Calculated properties

We ran HSE06 on Cu₂AgAsS₄ [C2] and found that its calculated VBM–CBM gap is 0.9 eV.

We ran PBEsol on a film with its surfaces parallel to the (010) planes of FrNa₂Bi (ca. 8 Å thick, in the ordered crystal's own setting, outermost Na sites occupied by Li) and found that its calculated VBM–CBM gap is 0.5 eV.

When KYSiSe3S [P21] is calculated with PBEsol, the calculated VBM–CBM gap is 2.3 eV.

When Ti4Ru3 [R-3] is calculated with HSE06, the calculated VBM–CBM gap is 0.0 eV.

We ran PBEsol+DMFT on NiBiTe [P3m1] and found that its calculated VBM–CBM gap is 0.0 eV.

When the (010) surface of NbCo6Al5 [Cmmm] (18.3 Å film) is calculated with HSE06, the calculated VBM–CBM gap is 0.0 eV.

We ran HSE06 on Co₃PdNi₆ (010) [P2₁/m] (7.0-Å-thick slab) and found that its calculated VBM–CBM gap is 0.0 eV.

When RbNaPb₂Sb₂ [Cm] is calculated with HSE06, the calculated VBM–CBM gap is 0.4 eV.

We ran PBEsol on K₂HgCl₄ (010) [C2/m] (8.3-Å-thick slab) and found that its calculated VBM–CBM gap is 3.0 eV.

When LaY₂In (100) [I-4m2] (9.5-Å-thick slab) is calculated with PBEsol, the calculated VBM–CBM gap is 0.0 eV.

We ran LDA on Fe₂Pt₃ (100) [Fdd2] (4.6-Å-thick slab) and found that its calculated VBM–CBM gap is 0.0 eV.

When ZrBr2 [R-3] is calculated with r²SCAN+D3(BJ) (remark: doubtful: the cells may differ in a second way, such as a distortion that only some of them made, so their differences needn't come from the stated change), the calculated VBM–CBM gap is 0.0 eV.

When a film with its surfaces parallel to the (110) planes of BaSrIn (thickness of about 14 Å, with substitution of the outermost Ba by Ca) is calculated with HSE06, the calculated VBM–CBM gap is 0.0 eV.

We ran HSE06 on Y₂Te₃ (001) [Fddd] (12.9-Å-thick slab) and found that its calculated VBM–CBM gap is 1.8 eV.

Experiment gives TaRuSi (Ima2) a band gap of 0 eV (a metal, no gap). We ran HSE06 on TaRuSi [P2₁/m] and found that its calculated VBM–CBM gap is 0.0 eV.

When Ta₄SiSe₈ (001) [F-43m] (15.5-Å-thick slab) is calculated with r2SCAN, the calculated VBM–CBM gap is 0.0 eV.

We ran HSE06 on a two-dimensional crystal of MnGeS₄ [C2/m] (2 monolayers) (remark: doubtful) and found that its calculated VBM–CBM gap is 0.4 eV.

We ran HSE06 on ScCuOS (101) [P4/nmm] (9.9-Å-thick slab) (remark: doubtful: the cells may differ in a second way, such as a distortion that only some of them made, so their differences needn't come from the stated change) and found that its calculated VBM–CBM gap is 2.2 eV.

Measurements on bulk Ti3Al (P63/mmc) find a band gap of 0 eV (metallic, no gap). When Ti₃Al (10-10) [P6₃/mmc] (14.8-Å-thick slab) is calculated with PBEsol, the calculated VBM–CBM gap is 0.0 eV.

We ran HSE06+D3(BJ) on PtPdTe₃S [P3m1] and found that its calculated VBM–CBM gap is 0.0 eV.

When Sc₃Pd₂ (100) [P4/mbm] (7.3-Å-thick slab) is calculated with r2SCAN, the calculated VBM–CBM gap is 0.0 eV.

When VNbCSn (11-20) [P-6m2] (7.9-Å-thick slab) is calculated with HSE06, the calculated VBM–CBM gap is 0.0 eV.

We ran HSE06 on the (0001) surface of AgCu8 [R-3] (12.5 Å film) and found that its calculated VBM–CBM gap is 0.0 eV.

We ran r2SCAN on Pu₂SbP [P4/mmm] and found that its calculated VBM–CBM gap is 0.0 eV.